compound	symmetry	functional	result	experimental value
hexagonal Nb₂Fe₃Al	P6₃/mmc	r2SCAN	volume per atom 13.9 Å³ per atom	-
monoclinic NaLiCdSiSe₄	Pc	HSE06	computed min. direct gap 2.66 eV; computed band gap in the presence of spin-orbit coupling 2.65 eV	-
CaBi2O6	P42/mnm	r2SCAN+rVV10	volume per atom 14.0 Å³ per atom	-
rhombohedral KY₂Th₆Al₁₄Te₂	R3̄m	r2SCAN	volume per atom 25.2 Å³ per atom	-
Ge2SiO6	P42/mnm	r2SCAN, averaged at 300 K, over all directions	direction-averaged hole mass 1.37 mₑ	-
L21 Au₂HfIn	-	r2SCAN	shear elastic modulus 27 GPa; E-modulus 77 GPa	-
hexagonal CuW₂N₃	P6̄m2	r2SCAN	bulk modulus 300 GPa	-
hexagonal YNb₃O₆	P6₃22	r2SCAN	calculated density 5.94 g cm⁻³; energy above the convex hull of competing phases 22 meV/atom; cohesion energy 7.01 eV/atom	-
rhombohedral Pd₃Pb₃Bi₄ (415̄0)	R3̄	r2SCAN+rVV10	surface energy 0.66 J/m²	-
tetragonal ordered K₀.₅Na₀.₅YZrO₄	P4̄2₁m	r2SCAN	shear elastic modulus 47 GPa; E-modulus 120 GPa	-
monoclinic EuBO₃	P2₁/m	r2SCAN	volume per atom 11.8 Å³ per atom	EuBO3 (P-1): volume 11.64 Å³/atom (diffraction)
orthorhombic CaAl₂S₄	Fddd	r2SCAN	shear elastic modulus 27 GPa; E-modulus 68 GPa	-